DFT results

With PET-OMat-S (machine-learned potential), we obtain for BiZn3Ca3P2H3 (space group R3, #146) a volume per atom of 17.9 Å³ per atom. Calculations on AgLiTe (space group Cmme, #67) with MACE-MPA-0 (machine-learned potential) yield a volume per atom of 27.9 Å³ per atom. Calculations on GaIn2Na3O6 (space group P-31m, #162) (+2% uniaxial strain along [0001]) with DFT (r2SCAN) yield a volume per atom of 12.1 Å³ per atom. With DFT (r2SCAN), we obtain for TaLu3O7 (space group C2221, #20) a volume per atom of 12.8 Å³ per atom. With DFT (PBEsol), we obtain for KAuCl2 (space group C2/m) a volume per atom of 37.6 Å³ per atom. With LAK, we obtain for AlBN2 (space group Pmn21, #31) (at 4 GPa) a volume per atom of 8.0 Å³ per atom. With MACE-MPA-0 (machine-learned potential), we obtain for Ba2BeN2 (space group I4/mmm) (+1.5% uniaxial strain along [100]) a volume per atom of 20.7 Å³ per atom. Calculations on ordered Hg0.25Zn0.75S (space group Cm, #8) (at 1 GPa) with PBEsol+D3(BJ) yield a volume per atom of 19.8 Å³ per atom. With PET-OMat-S (machine-learned potential), we obtain for AlPbO3 (space group P-31m) a volume per atom of 15.6 Å³ per atom. With optB88-vdW, we obtain for CdCu2SiSe4 (space group I-42m, #121) a volume per atom of 23.1 Å³ per atom. Calculations on AlNi2 (space group Cmc21, #36) with MACE-MPA-0 (machine-learned potential) yield a volume per atom of 12.0 Å³ per atom. Calculations on PtTe5 (space group P-1, #2) with DFT (PBEsol) yield a volume per atom of 28.2 Å³ per atom. With PET-MAD-S 1.6 (machine-learned potential), we obtain for Sn5GeSi4C2 (space group Cm, #8) a volume per atom of 21.8 Å³ per atom. Calculations on Rh2Al3 (space group P-3m1, #164) with optB88-vdW yield a volume per atom of 15.5 Å³ per atom. Calculations on YIn3Sb2Se6 (space group Cm, #8) with DFT (PBEsol) yield a volume per atom of 27.3 Å³ per atom. Calculations on AlPtSr2 (space group R3m, #160) (+2% uniaxial strain along [11-20]) with DFT (r2SCAN) yield a volume per atom of 34.2 Å³ per atom. With DFT (PBEsol), we obtain for Ca4Si2Se7S (space group Pm, #6) a volume per atom of 24.6 Å³ per atom. With DFT (LDA), we obtain for Ca2AsH (space group P-3m1, #164) a volume per atom of 23.3 Å³ per atom. Calculations on PbHg3Se4 (space group P-43m, #215) with hybrid DFT (HSE06) yield a volume per atom of 32.0 Å³ per atom. Calculations on RbK3In4Pb2Sn2 (space group I4mm) with MACE-MPA-0 (machine-learned potential) yield a volume per atom of 36.5 Å³ per atom. With r2SCAN+rVV10, we obtain for CdLiAs (space group R-3m, #166) a volume per atom of 21.4 Å³ per atom. With DFT (LDA), we obtain for ordered Zr0.75Ti0.25Si (space group Pm, #6) a volume per atom of 16.4 Å³ per atom. With r2SCAN+rVV10, we obtain for Fe2La2Si2C (space group C2/m, #12) a volume per atom of 17.6 Å³ per atom. With SevenNet-0+D3(BJ) (machine-learned potential), we obtain for MnTe (space group Cmc21) (+2.4% biaxial strain in the (100) plane) a volume per atom of 31.4 Å³ per atom. Experimentally, unstrained MnTe (P63/mmc) has a volume of 24.89 Å³/atom (diffraction). With DFT (r2SCAN), we obtain for ZnCaLi2Sb2 (space group P-4m2, #115) a volume per atom of 25.8 Å³ per atom. Calculations on CaMgSn (space group P4/nmm) with r2SCAN+SOC yield a volume per atom of 27.5 Å³ per atom. Measurements on CaMgSn (Pnma) find a volume of 26.68 Å³/atom (diffraction). Calculations on InAl3N3P (space group P3m1) with DFT (r2SCAN) yield a volume per atom of 13.9 Å³ per atom. With hybrid DFT (HSE06), we obtain for Ta2Nb2CN (space group P3m1) (-1% biaxial strain in the (0001) plane) a volume per atom of 13.4 Å³ per atom. Calculations on Ni2PdVGe2 (space group P4mm, #99) with DFT (LDA) yield a volume per atom of 12.9 Å³ per atom. With PET-MAD-S 1.6 (machine-learned potential), we obtain for MgPd2Hf (space group P63/mmc, #194) a volume per atom of 17.5 Å³ per atom. Calculations on Gd3Te2Se (space group P-3m1) with DFT (r2SCAN) (remark: not the ground state) yield a volume per atom of 28.3 Å³ per atom. With DFT (r2SCAN), we obtain for Al3TiN4 (space group Pm-3m, #221) a volume per atom of 8.7 Å³ per atom.